Calculated properties

Compound; Space group; System; Method; Result; lab value
TiAgO2F; Ima2; -; DD-r2SCANH with spin-orbit coupling; energy by which the lowest direct gap exceeds the band gap with the DD-r2SCANH functional 0.11 eV; -
ordered LuOI0.5Br0.5; P4/nmm; -; rev-vdW-DF2; total magnetic moment per atom 0.00 μ_B/atom; -
Zn2Sr; Imma; wavelength: 555, thickness: 10; PBEsol, from the optical spectrum; Drude plasma frequency 3.78 eV; -
Pd3Ca; Pm-3m; -; isotropic Eliashberg theory in PBEsol; T_c (isotropic Migdal–Eliashberg) 0.0 K; -
KLuSe2; R-3m; -; r2SCAN; "highest Γ-point phonon frequency without LO–TO splitting 178 cm-1; position of the strongest Raman peak 132 cm-1; differential Raman cross-section per unit volume of the most intense peak above 50 cm⁻¹ 173.0 10⁻⁹ per cm and steradian; total Raman scattering efficiency above 50 cm⁻¹ (excluding LO modes) 213.0 10⁻⁹ per cm and steradian; integrated intensity of the dominant Raman line normalised to the sum over all lines above 50 cm⁻¹ (LO lines excluded) 81 %"; -
LiNO2; Imm2; -; r2SCAN; total magnetic moment per atom 0.00 μ_B/atom; -
Li5OBr3; Immm; -; HSE06; theoretical E_g (direct) 5.78 eV; -
Ba3Ge4Te; I4/mcm; -; r2SCAN; average volume per atom 33.9 A^3/atom; -
GaInZnSe4; I-4; -; r2SCAN; high-frequency dielectric constant ε_∞ 6.91; -
Al; Im-3m; -; r2SCAN; average volume per atom 16.2 A^3/atom; Al (Fm-3m): volume 16.41 Å³/atom (diffraction)
CuNa2P; Cmcm; -; HSE06; theoretical energy band gap 1.32 eV; -
inverse spinel Ga2MgO4; Imma; -; r2SCAN; formation enthalpy -2.39 eV per atom; -